{"formula": "Ca8Pa7TeF48", "sg": "Fm-3m", "xc": "PBEsol", "rigidity modulus [GPa]": 21, "Young's modulus [GPa]": 55}
{"formula": "orthorhombic Na₂TcN", "sg": "No. 71", "xc": "r2SCAN", "rigidity modulus [GPa]": 30, "Young's modulus [GPa]": 72}
{"formula": "Sr3B8O13F4", "sg": "Cm", "xc": "r2SCAN", "rigidity modulus [GPa]": 79, "Young's modulus [GPa]": 192}
{"formula": "monoclinic Fe₇Pd₃", "sg": "No. 12", "xc": "r2SCAN", "rigidity modulus [GPa]": 46, "Young's modulus [GPa]": 127, "experiment": "Fe7Pd3 (alloy, Fm-3m): Young's modulus 72 GPa (295 K, vibrating reed)"}
{"formula": "hexagonal Y₇CmB₁₆", "sg": "No. 191", "xc": "r2SCAN", "rigidity modulus [GPa]": 154, "Young's modulus [GPa]": 352}
{"formula": "cubic HfFe₇Co₁₆Sn₇P", "sg": "No. 216", "xc": "r2SCAN", "rigidity modulus [GPa]": 84, "Young's modulus [GPa]": 219}
{"formula": "Cu11Cd6Sn5RuSiTe18Se6", "sg": "P1", "xc": "r2SCAN+rVV10", "rigidity modulus [GPa]": 20, "Young's modulus [GPa]": 54}
{"formula": "orthorhombic Zr₃Si₄SbSe", "sg": "No. 38", "xc": "r2SCAN", "rigidity modulus [GPa]": 90, "Young's modulus [GPa]": 216}